Computed values

Ga4PAsBiSb in Cm, (1,1) superlattice by DFT-LDA → N(E) within ~0.4 eV of EF 0.097 states/eV per atom
PtSSe, sheet, two layers, parallel, Se over Pt by PBE+D3(BJ) (remark: doubtful) → E_vac − E_VBM 6.09 eV
HfTiCN in C2/m, (1,1) superlattice by GGA-PBE → N–neighbour distance averaged over the 6 closest atoms 2.245 Å, C–neighbour distance averaged over the 6 closest atoms 2.218 Å
Bi2S3, two-dimensional crystal, bilayer, 0° twist, S atop Bi by HSE06+D3(BJ) → EA 5.12 eV
InTe, two-dimensional crystal by HSE03 → calculated minimum direct band gap 2.183 eV
Ba4BiSb in P4/mmm, (2,2) superlattice by PET-OMAD-S (machine-learned potential) → K0 23 GPa
Al2LaSbO6 in P4/mmm, (1,1) superlattice by GGA-PBEsol → ΔHf -2.67 eV per atom
TiSSe, two-dimensional crystal, two monolayers stacked with a 180° twist, sulfur above selenium by DFT-LDA → workfunction 5.72 eV
ZnHgHf2O6 in R-3, (2,2) superlattice by GGA-PBE → ΔHf -2.43 eV per atom
SnCl4 in P2/c by PBE+D3(BJ) → volume 27.2 Å3/atom
PtPdSi2 in P21/m by r²SCAN+rVV10 → N(E) within ~0.4 eV of EF 0.242 states/eV per atom
In3GaTe2SeS in P3m1, 2 + 2 superlattice by DFT-LDA (remark: doubtful: it includes the strain energy of another functional's geometry) → ΔHf -0.35 eV per atom
CaZrIr4 in Pmma, (2,2) superlattice by GGA-PBEsol → Zr–neighbour distance averaged over the 16 closest atoms 3.084 Å
NbMoSSe3 in Pmm2 by GFN1-xTB (tight binding) → N(E) within ~0.4 eV of EF 0.557 states/eV per atom
GaInO3 in Cm by GGA-PBE (remark: doubtful: it includes the strain energy of another functional's geometry) → ΔHf -1.56 eV per atom
B2TaNbO8 in Pmma, 2 + 2 superlattice by GGA-PBEsol → volume 8.8 Å3/atom
PbI2, two-dimensional crystal, bilayer, 0° twist, I atop Pb by SCAN → EA 3.85 eV
In4P2SbAs in P-4m2, 1 + 1 superlattice by PET-OMat-S (machine-learned potential) → volume 29.6 Å3/atom
PbSb2Te4, sheet, two layers, turned 180°, Te over Sb by HSEsol (remark: doubtful: the run may have ended in a false, metastable or unconverged electronic or spin state) → EA 4.36 eV
MoTe2, two-dimensional crystal, bilayer, parallel stacking, Te over Te by GGA-PBE → E_vac − E_VBM 4.86 eV
SnGeTeSe in Pm by MS2 → directionally averaged hole effective mass (harmonic mean) 0.262 m₀
M'-YTaO4 by GGA-PBEsol → calculated band-gap energy 3.97 eV; vs experiment: optical gap 5.1 eV (at an unstated temperature, from absorption and luminescence, on a powder)
HfTiV2C2N2 in P4/mmm, (2,2) superlattice by PET-OMat-S (machine-learned potential) → ΔHf -0.96 eV per atom
SiSSe, two-dimensional crystal, bilayer, 0° twist, Se atop S by LDA+SOC (remark: doubtful) → EA 5.87 eV